First-principles data

When ScTe (scandium monotelluride) (P4/nmm) is calculated with r²SCAN+rVV10, the bulk modulus is 60 GPa.
We ran HSE06 with independent particles on KBaInMoO6 (F-43m) (wavelength: 248) and found that its absorption coefficient at 248 nm on HSE06's bands is 57.28 per μm, its electronic permittivity by independent particles on HSE06's bands is 4.57 and its Abbe number on HSE06's bands is 18.2.
We ran DFT-r2SCAN on Fe2ZnAl3 (C2) and found that its shear modulus is 60 GPa and its Young's modulus is 154 GPa.
When Ga$_{3}$Rh$_{5}$O$_{12}$ (P1) is calculated with DFT-r2SCAN, the density is 7.67 g/cm³, the energy above competing phases is 59 meV/atom and the cohesive energy is 4.78 eV/atom.
We ran r²SCANh on Sc$_{4}$Sb$_{4}$SeS$_{11}$ (P1) and found that its volume is 23 Å³/atom.
When CeHf$_{3}$Zr$_{4}$O$_{16}$ (I$\bar{4}$m2) is calculated with DFT-HSE06, the theoretical band gap is 3.8 eV.
We ran DFT-r2SCAN on Cd$_{2}$Ga$_{4}$SiP$_{4}$S$_{4}$ (P$\bar{4}$) and found that its volume is 22 Å³/atom.
We ran r²SCAN+D4 on PtBi$_{6}$Te$_{2}$ (P$\bar{3}$m1) and found that its formation energy is -0.1 eV/atom.
We ran DFT-r2SCAN on Zr$_{3}$Zn$_{3}$N (Fd$\bar{3}$m) and found that its density is 7.29 g/cm³, its energy above competing phases is -23 meV/atom, its cohesive energy is 4.60 eV/atom and its states at Fermi level is 0.54 per eV per atom.
When Ba$_{2}$TiO$_{4}$ (barium orthotitanate) (Fmm2) is calculated with DFT-r2SCAN, the hydrostatic piezoelectric coefficient is 28.4 pC/N, the least principal strain coefficient in a field along the polar axis is -16.1 pC/N, the largest piezoelectric shear coefficient is 121.0 pC/N and the largest coupling of a shear thickness vibration is 43.5 %.
We ran r²SCAN+U on Sr$_{3}$Cu$_{2}$O$_{5}$ (Immm) and found that its shear modulus is 65 GPa and its Young's modulus is 163 GPa.
When cubic potassium bismuthide is calculated with r²SCAN+rVV10, at 300 K with vibrations, the volume at 300 K with vibrations by r2SCAN is 40.46 Å³ per atom. Experimentally, K3Bi (P63/mmc) has a volume of 45.17 Å³/atom (diffraction).
We ran Boltzmann equation in r²SCAN+U, with Na's mass set to 6.9 on NaFe$_{2}$Rh$_{3}$O$_{8}$ (P4$_{3}$32) (temperature: 300, grain: 50, mass of: Na, mass: 6.9) (remark: without scattering by spins) and found that its lattice thermal conductivity along b at 300 K by the Boltzmann equation in r2SCAN+U, with one element's mass changed is 31.92 W/(m K), its lattice thermal conductivity along c at 300 K by the Boltzmann equation in r2SCAN+U, with one element's mass changed is 31.92 W/(m K) and its mean lattice thermal conductivity in grains of 50 nm at 300 K by the Boltzmann equation in r2SCAN+U, with one element's mass changed is 6.95 W/(m K).
We ran r²SCAN+U on Lu$_{3}$Cu$_{6}$ScIn$_{2}$O$_{12}$ (P$\bar{3}$1m) and found that its bulk modulus is 137 GPa.
We ran DFT-HSE06 on Ca$_{2}$SnO$_{4}$ (calcium orthostannate) (Pbca) (temperature: 300) and found that its lattice thermal conductivity in its best direction at 300 K by the Boltzmann equation in HSE06 is 6.43 W/(m K), its mean lattice thermal conductivity with one isotope of each element at 300 K by the Boltzmann equation in HSE06 is 6.26 W/(m K), its share of the heat-carrying phonons' scattering that is by four-phonon collisions at 300 K by the Boltzmann equation in HSE06 is 6.2 %, its free path beyond which half of the heat is carried at 300 K by the Boltzmann equation in HSE06 is 32.9 nm, its lattice thermal conductivity along a at 300 K by the Boltzmann equation in HSE06 is 6.43 W/(m K) and its lattice thermal conductivity along b at 300 K by the Boltzmann equation in HSE06 is 6.19 W/(m K).
We ran r²SCAN+rVV10 on BiSiTe$_{3}$ (R$\bar{3}$) and found that its volume is 34 Å³/atom.